Computed values

DFT (r2SCAN) gives B incorporated on the Si sublattice in stannite Cu$_2$HgSiTe$_4$ (I$\bar{4}$2m) (1 of 4 replaced) a substitutional energy of 1.1 eV.

PBE+D3(BJ) gives hexagonal NbSe$_2$ (P6$_3$/mmc) (remark: doubtful) a near-Fermi-level density of states (DOS, window half-width ≈ 0.4 eV) of 0.697 states/eV per atom.

r2SCAN+rVV10 predicts that the (111) face of bcc In (18.7-Å-thick slab) (remark: doubtful) has a near-Fermi-level density of states (DOS, window half-width ≈ 0.2 eV) of 0.338 states/eV per atom.

GFN1-xTB (tight binding) predicts that monoclinic Al$_3$GaP$_2$As$_2$ (Pm) has a S-wave velocity of the polycrystalline material of 3.136 km s⁻¹ and a θ$_D$ from elastic constants of 372.3 K.

revPBE predicts that the (100) face of polar orthorhombic ZrO$_2$ (8.0-Å-thick slab) has a VBM depth below vacuum of 6.7 eV.

vdW-DF predicts that a two-dimensional (2D) nanosheet of monoclinic TiSnS$_4$ (P2/m) (2 ML) has a VBM depth below vacuum of 6.6 eV.

PBE+U predicts that monoclinic Mn$_2$V$_2$O$_7$ (C2/m) has a largest local magnetic moment (spin contribution) of 4.381 μ_B. When Mn2V2O7 (alpha, triclinic, P-1) is measured, the ordered moment is 5.19 μB (single crystal, for Mn, 4 K, single-crystal neutron diffraction refinement).

DFT (r2SCAN) gives triclinic SnGe$_2$CSi$_8$ (P1) a mixing energy relative to SnGeSi$_4$ and GeCSi$_4$ in the P$\bar{1}$ structure of 107.5 meV/atom.